With rev-vdW-DF2, we obtain for Ca3 Ge1 P6 Sn5 [Cm] an average volume per atom of 24.1 Å^3/atom.
Calculations on Ca10 N4 S1 Se3 [P1] with PBEsol yield an average volume per atom of 20.9 Å^3/atom.
Calculations on ZnCd4S5 [I-4] with Stillinger-Weber (force field) yield an average volume per atom of 23.8 Å^3/atom.
With PET-OMat-S (machine-learned potential), we obtain for Au1 Br2 Cu2 I2 [Cmm2] an average volume per atom of 30.3 Å^3/atom.
Calculations on TaNb2W8 [C2/m] with r²SCAN+rVV10 yield an average volume per atom of 16.2 Å^3/atom.
With PBEsol, we obtain for Hg2 Mg1 Te4 Zn1 [R3m] an average volume per atom of 32.6 Å^3/atom.
Calculations on Mn1 S6 Te2 [C2/m] with r²SCAN+rVV10 yield an average volume per atom of 23.0 Å^3/atom.
Calculations on Al3 In1 P3 Sb1 [Cm] with PBEsol yield an average volume per atom of 23.7 Å^3/atom.
With r²SCAN-L, we obtain for Ir2 Yb1 [Fd-3m] an average volume per atom of 17.7 Å^3/atom. Measurements on Ir2 Yb1 (Fd-3m) find a volume of 17.37 Å³/atom (diffraction).
Calculations on Bi2 O7 Si2 [C2/m] with LDA yield an average volume per atom of 13.5 Å^3/atom.
With SevenNet-0 (machine-learned potential), we obtain for Bi1 Nb1 O4 [I4_1/a] an average volume per atom of 13.8 Å^3/atom. As measured, Bi1 Nb1 O4 (P-1) has a volume of 13.55 Å³/atom (diffraction).
Calculations on Al2 Co3 Nb4 Ru1 [C2] with HSE06 yield an average volume per atom of 14.6 Å^3/atom.
Calculations on Ni2 V1 Zn1 [Cmmm] with HSE06 yield an average volume per atom of 11.6 Å^3/atom.
Calculations on Al1 Rb1 S2 [C2/c] with TPSS yield an average volume per atom of 30.2 Å^3/atom.
With PBEsol, we obtain for In2F3 [C2/m] an average volume per atom of 18.0 Å^3/atom.
With PET-OMat-S (machine-learned potential), we obtain for Ag1 Au3 Ca2 [Fmmm] an average volume per atom of 23.3 Å^3/atom.
Calculations on Pb5 S1 Se5 [C2/m] with r²SCAN yield an average volume per atom of 29.5 Å^3/atom.
Calculations on Al1 In1 O8 W2 [P-3m1] with SOGGA11 yield an average volume per atom of 20.1 Å^3/atom.
Calculations on BaScAuS3 [P21/m] with HSE06 yield an average volume per atom of 23.1 Å^3/atom.
With PBEsol, we obtain for Cu1 Ni1 Te1 [F-43m] an average volume per atom of 16.1 Å^3/atom.
With r²SCAN, we obtain for CaMg2SbAs [P3m1] an average volume per atom of 25.9 Å^3/atom.
With HSE06, we obtain for Au3 S2 Se2 Ta1 [Cmm2] an average volume per atom of 27.4 Å^3/atom.
Calculations on Ga1 Os8 Sn3 W4 [I4/mmm] with PET-OMAD-S (machine-learned potential) yield an average volume per atom of 15.4 Å^3/atom.
With rVV10, we obtain for Si1 Te2 [P2_1/c] an average volume per atom of 33.8 Å^3/atom.